Calculated properties

Calculations on rock-salt HfC (Fm-3m) with LDA yield a ΔHf of -1.03 eV atom⁻¹. Experiment gives HfC (Fm-3m) a formation enthalpy of -230.1 kJ/mol (298 K).
Calculations on InScYN3(010) surface (Imm2) (9.4 Å film) with GGA-PBEsol yield an ionization potential of 3.92 eV.
Calculations on Ca2PbO4 (Pbam) with HSE06@PBE yield a theoretical band gap of 2.54 eV. In the lab, Ca2PbO4 (Pbam) shows an optical gap of 2.94 eV (from a Tauc plot, at an unstated temperature, by diffuse reflectance, on a powder).
With GGA-PBE, we obtain for the point defect Cu_{i}^{×} in Al3CuPt (P-3m1) (30-atom cell) a DOS near EF (about ±0.4 eV) of 0.224 states/eV per atom.
Calculations on ordered In0.75Ga0.25Te (I-42m) with HSEsol yield a theoretical band gap of 0.28 eV.
Calculations on manganese diselenide (Pa-3) with GGA-PBEsol (remark: not the ground state) yield a lattice parameter along the a axis of 5.795 Å.
With GGA-PBE, we obtain for N substituting for O (site 8 of 8) in VS2O8 (R3) (1 in 24) a total magnetic moment per cell of 2 μ_B and a maximum site-projected spin moment of 0.792 μ_B.
Calculations on B2 CoAl (Pm-3m) with LDA (remark: doubtful) yield a DOS near EF (about ±0.4 eV) of 0.471 states/eV per atom.
With GGA-PBE, we obtain for body-centered cubic columbium(110) surface (4.7 Å film) an E_surf of 2.10 J/m^2. In the lab, Nb (Im-3m) shows a mean surface energy of 2.1 J/m² (high temperature, printed temperature unit doubtful).
With LDA, we obtain for a 2D sheet of vanadium(IV) sulfide (P-3m1) (2 layers) a DOS near EF (about ±0.2 eV) of 0.692 states/eV per atom.
Calculations on ZnCdMgO3(11-20) surface (P3m1) (6.2 Å film) with GGA-PBEsol yield a mean nearest-neighbor separation of 1.966 Å, a vertical distance between the film's topmost and bottommost nuclei of 5.055 Å and a min. internuclear distance of 1.891 Å.
With GGA-PBE, we obtain for the point defect V_{As}^{×} (next to 2 B and 2 Ga) in Ga2BAs3 (Cm) (30-atom cell) an average outward movement of the atoms coordinating the defect site of 0.051 Å and a largest displacement of a host atom of 0.607 Å.